First-principles data

According to DFT (PBEsol), ordered Sn0.4Si0.6 (C2/m) has a unit-cell parameter a of 7.150 Å, a lattice parameter b of 4.129 Å and a c of 17.29 Å. According to DFT (PBE), PtNiGeSi (P21) has a unit-cell parameter a of 4.946 Å, a lattice parameter b of 4.601 Å, a c of 5.147 Å, a density of 10.21 g/cc, an average nearest-neighbour interatomic distance of 2.425 Å and a cell angle beta (conventional cell) of 99.95 degrees. According to DFT (PBEsol), AlSc3 (Pm-3m) has a unit-cell parameter a of 4.373 Å, a density of 3.215 g/cc, an average nearest-neighbour interatomic distance of 3.092 Å and a closest atom–atom distance of 3.092 Å. According to r2SCAN meta-GGA, iron substituting for indium (next to 2 As, 1 P and 1 Sb) in As2In6P3Sb (P31m) (site fraction 1/18) has a unit-cell parameter a of 7.388 Å, a c of 7.032 Å, a mean dopant–neighbour distance over the 4 closest atoms of 2.460 Å and a change in average atomic volume of -1.405 %. According to DFT-LDA, Ni3Sb2Sn2 (C2/m) has a unit-cell parameter a of 12.03 Å, a lattice parameter b of 3.991 Å, a c of 5.169 Å, a density of 9.011 g/cc, an average nearest-neighbour interatomic distance of 2.531 Å and a cell angle beta (conventional cell) of 102.6 degrees. At the DFT (PBE) level, FeSi-type RuSi (P213) shows a unit-cell parameter a of 4.736 Å. Experimentally, it has a = 4.703 Å (FeSi type). At the DFT (PBE) level, silver substituting for nickel in Bi2NiPtY2 (R3m) (site fraction 1/4) shows a unit-cell parameter a of 4.724 Å, a c of 23.18 Å, a mean dopant–neighbour distance over the 8 closest atoms of 2.965 Å and a change in average atomic volume of 2.558 %. According to DFT (PBEsol), lanthanum substituting for strontium in ordered Ba0.5Sr0.5TiO3 (Cm) (site fraction 1/4) has a unit-cell parameter a of 5.562 Å, a lattice parameter b of 5.562 Å, a c of 7.857 Å, a mean dopant–neighbour distance over the 12 closest atoms of 2.707 Å and a change in average atomic volume of -0.638 %. According to DFT (PBEsol), Ge5Si (Imm2) (ε_biaxial = -0.75%, strain plane (001)) has a unit-cell parameter a of 3.953 Å, a lattice parameter b of 11.85 Å and a c of 5.655 Å. At the rev-vdW-DF2 level, Ge2BiSb3Te8 (Pm) shows a unit-cell parameter a of 7.457 Å, a lattice parameter b of 4.295 Å, a c of 14.04 Å, a density of 6.534 g/cc, an average nearest-neighbour interatomic distance of 2.984 Å and a cell angle beta (conventional cell) of 100.3 degrees. According to DFT (PBEsol), Pd2Si (P-62m) has a unit-cell parameter a of 6.468 Å and a c of 3.449 Å. In experiments on it, a = 6.496 Å (Fe2P type (C22), Pd-rich limit). According to DFT (PBEsol), tin substituting for bismuth (site 1 of 3) in a sheet of Bi3SbSe3Te3 (site fraction 1/6) has a unit-cell parameter a of 4.176 Å, a lattice parameter b of 7.250 Å, a thickness between the outermost atoms of 7.427 Å, a mean dopant–neighbour distance over the 6 closest atoms of 2.953 Å and a relative change in area per atom of -0.632 %. According to DFT (PBEsol), zinc substituting for indium in InNTi2 (P6_3/mmc) (with 12.5% zinc) has a unit-cell parameter a of 3.043 Å, a c of 13.82 Å, a mean dopant–neighbour distance over the 12 closest atoms of 2.976 Å and a change in average atomic volume of -1.091 %. At the DFT (PBEsol) level, CoNiSi (Pnma) shows a unit-cell parameter a of 4.931 Å, a lattice parameter b of 3.656 Å, a c of 7.003 Å, a density of 7.667 g/cc, an average nearest-neighbour interatomic distance of 2.289 Å and a closest atom–atom distance of 2.284 Å. In the lab, it shows a = 4.964 Å (powder, Guinier X-ray diffraction, on the paper's own axes). According to DFT-LDA, GeSi11 (P3m1) has a unit-cell parameter a of 3.823 Å and a c of 18.95 Å. According to PBE+D3(BJ), TiSnS3Te (P3m1) has a unit-cell parameter a of 3.604 Å and a c of 11.93 Å. According to DFT (PBEsol), CrPtTe4 (P-3m1) has a unit-cell parameter a of 3.956 Å, a c of 10.83 Å, a density of 8.569 g/cc, an average nearest-neighbour interatomic distance of 2.681 Å and a closest atom–atom distance of 2.667 Å. At the DFT (PBEsol) level, arsenic substituting for sulfur (7-fold site) in Cs2S3 (Cmc2_1) (with 8.33% arsenic) shows a unit-cell parameter a of 7.628 Å, a lattice parameter b of 11.09 Å, a c of 8.000 Å, a mean separation between the doped site and its nearest neighbour (NN) of 2.187 Å and a change in average atomic volume of 2.651 %. At the DFT (PBE) level, nitrogen substituting for oxygen in MgO (Fm-3m) (site fraction 1/27) shows a unit-cell parameter a of 4.255 Å, a mean dopant–neighbour distance over the 6 closest atoms of 2.143 Å and a change in average atomic volume of 0.583 %. According to r2SCAN meta-GGA, As3RbZn4 (P4/mmm) has a unit-cell parameter a of 4.150 Å and a c of 10.41 Å. Experiment gives As3RbZn4 (P4/mmm) a = 4.171, c = 10.355 Å (200 K, diffraction). According to DFT (PBE), Ge substituting for Si (6-fold site) in NbReSi (P31m) (1 in 9) has a unit-cell parameter a of 6.781 Å, a c of 3.444 Å, a mean dopant–neighbour distance over the 6 closest atoms of 2.581 Å and a change in average atomic volume of 1.390 %. According to r2SCAN meta-GGA, SiGe (Ama2) has a unit-cell parameter a of 3.924 Å, a lattice parameter b of 11.08 Å and a c of 7.843 Å. According to r2SCAN meta-GGA, indium substituting for mercury in stannite Cu2HgSiTe4 (site fraction 1/4) has a unit-cell parameter a of 6.206 Å, a c of 11.75 Å, a mean dopant–neighbour distance over the 4 closest atoms of 2.898 Å and a change in average atomic volume of 0.964 %. At the DFT (PBE) level, scandium substituting for gallium in ordered In0.5Ga0.5AlO3 (R3) (site fraction 1/4) shows a unit-cell parameter a of 5.097 Å, a c of 13.60 Å, a mean dopant–neighbour distance over the 6 closest atoms of 2.099 Å and a change in average atomic volume of 1.240 %. According to r2SCAN meta-GGA, scandium substituting for hafnium in C15 HfMo2 (with 25% scandium) has a unit-cell parameter a of 7.553 Å, a mean dopant–neighbour distance over the 16 closest atoms of 3.169 Å and a change in average atomic volume of 0.159 %. At the DFT (PBEsol) level, ordered Hf0.5Zr0.5N (P-6m2) shows a unit-cell parameter a of 3.141 Å, a c of 5.415 Å, a density of 10.69 g/cc, an average nearest-neighbour interatomic distance of 2.257 Å and a mean nearest-neighbour (NN) distance of nitrogen for a coordination number of 6 of 2.263 Å. According to DFT (PBEsol), B substituting for Si (site 4 of 4) in Sn9Si7 (Cmm2) (7.14% B) has a unit-cell parameter a of 8.477 Å, a lattice parameter b of 8.356 Å, a c of 12.17 Å, a mean dopant–neighbour distance over the 4 closest atoms of 2.311 Å and a change in average atomic volume of -2.578 %. At the DFT (PBEsol) level, phosphorus substituting for selenium in ordered MnS0.5Se0.5 (R-3m) (site fraction 1/7) shows a unit-cell parameter a of 3.628 Å, a c of 17.49 Å, a mean dopant–neighbour distance over the 6 closest atoms of 2.389 Å and a change in average atomic volume of -2.713 %. At the DFT (PBEsol) level, BiLu2Pt2Sb (R3m) shows a unit-cell parameter a of 4.598 Å, a c of 22.57 Å, a density of 12.91 g/cc, an average nearest-neighbour interatomic distance of 2.785 Å and a closest atom–atom distance of 2.756 Å. According to DFT (PBEsol), Ru5Ir (P-6m2) has a unit-cell parameter a of 2.697 Å and a c of 12.80 Å. At the DFT (PBE) level, a (100) surface slab of ordered Sn0.5Si0.5O2 (approximately 9 Å thick, indexed in the unit cell of the ordered structure) shows a unit-cell parameter a of 4.526 Å, a lattice parameter b of 5.974 Å, an average nearest-neighbour interatomic distance of 1.767 Å and a thickness between the outermost atoms of 8.826 Å. According to r2SCAN meta-GGA, indium substituting for tin (site 2 of 4) in CGe2Sn2 (Cm) (with 8.33% indium) has a unit-cell parameter a of 12.98 Å, a lattice parameter b of 3.857 Å, a c of 9.894 Å, a mean dopant–neighbour distance over the 2 closest atoms of 2.307 Å and a change in average atomic volume of -0.427 %.